Calculations on CsKSnI6 (R3) with r2SCAN+rVV10 yield an atomic volume of 43 A^3/atom.

Calculations on Li5MgZnN3 (R3m) with r²SCAN yield an atomic volume of 9 A^3/atom.

Calculations on ordered Na2Se0.75S0.25 (I4/mmm) with r²SCAN yield an atomic volume of 25 A^3/atom.

Calculations on Na2CuBe3P3 (Imm2) with GGA-PBE yield an atomic volume of 15 A^3/atom.

Calculations on CoSO3·H2O (P21/c) with r2SCAN+rVV10 yield an atomic volume of 10 A^3/atom.

Calculations on U2O2Te (I4/mmm) with r²SCAN yield an atomic volume of 20 A^3/atom.

With r²SCAN, we obtain for SrLaCuGaO5 (Cm) an atomic volume of 14 A^3/atom.

With r²SCAN, we obtain for Na2FeON (I212121) an atomic volume of 13 A^3/atom.

With r²SCAN, we obtain for Mo2NH (P63/mmc) (spin-unpolarized) an atomic volume of 9 A^3/atom.

With r²SCAN, we obtain for CsZnBrCl3 (P1) an atomic volume of 35 A^3/atom.

With r²SCAN, we obtain for K2UTcO6 (Fm-3m) an atomic volume of 14 A^3/atom.

When Cs2GeF6 (Fm-3m) is measured, the volume is 20.18 Å³/atom (diffraction). Calculations on Cs2GeF6 (Fm-3m) with r²SCAN yield an atomic volume of 20 A^3/atom.

Experiment gives MgCrF6 (R-3) a volume of 12.29 Å³/atom (diffraction). Calculations on MgCrF6 (R-3) with GGA-PBE yield an atomic volume of 13 A^3/atom.

With r²SCAN, we obtain for TcCuAl2 (Fm-3m) an atomic volume of 13 A^3/atom.

Calculations on LiBePS4 (I-4) with GGA-PBE yield an atomic volume of 20 A^3/atom.

With r2SCAN+rVV10, we obtain for MgGeP2 (P41212) an atomic volume of 23 A^3/atom.

With r²SCAN, we obtain for Sr3YTi2O8 (P4mm) an atomic volume of 13 A^3/atom.

Calculations on Mn2Fe3Ti3O12 (P1) with r2SCAN+U yield an atomic volume of 11 A^3/atom.

Experimentally, SrCrO4 (P21/c) has a volume of 14.26 Å³/atom (diffraction). With r2SCAN+U, we obtain for SrCrO4 (P6222) an atomic volume of 18 A^3/atom.

Calculations on ordered Ga0.5Al1.5O3 (Pmn21) with r²SCAN yield an atomic volume of 10 A^3/atom.

Calculations on HgCr2S4 (Fd-3m) with r²SCAN yield an atomic volume of 19 A^3/atom.

With r2SCAN+U, we obtain for YMn2O4 (P2/m) an atomic volume of 13 A^3/atom.

Experiment gives LiFe5O8 (P4332) a volume of 10.32 Å³/atom (diffraction). With r2SCAN+U, we obtain for LiFe5O8 (F-43m) an atomic volume of 11 A^3/atom.

With r²SCAN, we obtain for KSH (P21/m) an atomic volume of 23 A^3/atom.